First-principles data

Calculations on HgBe₇S₅Se₃ (space group P3m1) with r2SCAN0+SOC yield a calculated energy gap of 3.09 eV.
With PBEsol+D3, we obtain for Mg₂Cd₄S₃Se₃ (space group P3m1) (at a pressure of 4.5 GPa) a calculated energy gap of 1.40 eV.
With HSE06, we obtain for HfNbSi₂O₇ (space group C2) a calculated energy gap of 0.00 eV.
Calculations on Pb₂In₂STe₄ (space group P3̄m1) with HSE06 yield a calculated energy gap of 0.36 eV.
Calculations on CuPd2In (space group Fm-3m) with HISS yield a calculated energy gap of 0.00 eV.
With HSE06, we obtain for spinel CdIn₂O₄ (space group Fd3̄m) (-1% biaxial strain parallel to (110)) a calculated energy gap of 2.56 eV.
Calculations on Ga₂C (space group P6₃/mmc) with HSE06 (remark: doubtful) yield a calculated energy gap of 0.26 eV.
With PBEsol, we obtain for beta-TeO₃ (-1.5% biaxial strain parallel to (112̄0)) a calculated energy gap of 1.51 eV. Experiment gives unstrained TeO3 (R-3c) an optical gap of 3.1 eV (at an unstated temperature, by diffuse reflectance).
Calculations on CsLiPdF₆ (space group P312) with PBEsol+DMFT yield a calculated energy gap of 3.40 eV.
Calculations on CoAl (space group P2₁3) with PBEsol+DMFT yield a calculated energy gap of 0.00 eV. Measurements on CoAl (Pm-3m) find a band gap of 0 eV (metallic, no gap).
With PBEsol, we obtain for Cs₂KAlCl₆ (space group Fm3̄m) a calculated energy gap of 4.69 eV.
Calculations on TaMoCo₆ (space group P6̄m2) (in the TaMoRh₆ lattice) with HSE06 yield a calculated energy gap of 0.00 eV.
With LAK, we obtain for MgAu₂SnTe₄ (space group I4̄) a calculated energy gap of 0.00 eV.
With SCAN, we obtain for VWSe2Te2 (space group P3m1) (remark: doubtful: so small a gap may close between the k-points) a calculated energy gap of 0.02 eV.
With PBEsol+DMFT, we obtain for Ba₂RuZnO₆ (space group Fm3̄m) (uniaxial [111] strain of +1%) (remark: not the ground state) a calculated energy gap of 0.00 eV.
With PBEsol, we obtain for Fe₂Pd₃Cu (space group P4/mmm) a calculated energy gap of 0.00 eV.